DFT results

CsSrH2F [No. 123] by DFT (PBEsol) => volume per atom 21.8 Å³ per atom
AcScTeO6 [No. 149], -1% uniaxial strain along [0001] by revTPSS => volume per atom 14.8 Å³ per atom
LaPtSbO6 [P312], +1.6% biaxial strain in the (0001) plane by DFT (r2SCAN) => volume per atom 14.1 Å³ per atom
magnesium fluoride [No. 205] by optB88-vdW => volume per atom 10.4 Å³ per atom [experimental value: MgF2 (P42/mnm): volume 10.88 Å³/atom (diffraction)]
Ca2Al2Se5 [P-3m1], +1% biaxial strain in the (0001) plane by r2SCAN+D3(BJ) => volume per atom 26.0 Å³ per atom
Ba2LaTaS6 (barium lanthanum tantalum sulfide) [No. 148] by MACE-MPA-0+D3(BJ) (machine-learned potential) => volume per atom 26.7 Å³ per atom
gallium monoxide [No. 216] by SevenNet-l3i5 (machine-learned potential) => volume per atom 13.8 Å³ per atom
Si2CGe [Fmm2] by DFT (r2SCAN) => volume per atom 16.4 Å³ per atom
CsBe4P3 (cesium beryllium phosphide) [No. 123], -1% uniaxial strain along [100] by DFT (r2SCAN) => volume per atom 17.0 Å³ per atom
TiSn3C4 (titanium tin carbide) [No. 160] by DFT (PBEsol) => volume per atom 15.1 Å³ per atom
thortveitite (Sc2Si2O7) [C2/m] by rigid-ion Morse (force field) => volume per atom 11.7 Å³ per atom [experimental value: volume 11.47 Å³/atom (diffraction)]
V-Cr compound V3Cr5 [No. 123] by mBEEF => volume per atom 11.7 Å³ per atom
Ca2ZrSnN4 (calcium zirconium tin nitride) [No. 10], at 4 GPa by hybrid DFT (HSE06) => volume per atom 12.8 Å³ per atom
CdHg2MgTe4 (cadmium mercury magnesium telluride) [No. 82] by MACE-MPA-0 (machine-learned potential) => volume per atom 36.4 Å³ per atom
In4Al2AsPSb4 [No. 5], at 3 GPa by DFT (PBEsol) => volume per atom 28.3 Å³ per atom
CsGaSe2 [C2/c] by MACE-MPA-0 (machine-learned potential) => volume per atom 36.7 Å³ per atom
ZrZn2Ge (zirconium zinc germanide) [No. 123] by DFT-LDA => volume per atom 15.5 Å³ per atom
BiAsO4 [I41/a] by r2SCAN+D3(BJ)-ATM => volume per atom 12.6 Å³ per atom [experimental value: volume 12.58 Å³/atom (diffraction)]
Sc2SiGe [Amm2] by OFR2 => volume per atom 18.3 Å³ per atom
Ti-Ta-Cu compound TiTaCu [No. 129], at 6 GPa by hybrid DFT (HSE06) => volume per atom 15.1 Å³ per atom
magnesium boron nitride [No. 123] by DFT-LDA => volume per atom 10.3 Å³ per atom [experimental value: Mg3BN3 (P63/mmc): volume 12.46 Å³/atom (diffraction)]
Nb8Ag [I4/mmm] by DFT (PBEsol) => volume per atom 17.5 Å³ per atom
Zr3S2Se4 [P-3m1], -1% biaxial strain in the (0001) plane by r2SCAN+rVV10 => volume per atom 24.3 Å³ per atom
Nb-Cr compound NbCr2 [No. 141] by hybrid DFT (HSE06) => volume per atom 13.5 Å³ per atom [experimental value: NbCr2 (Fd-3m): volume 14.13 Å³/atom (diffraction)]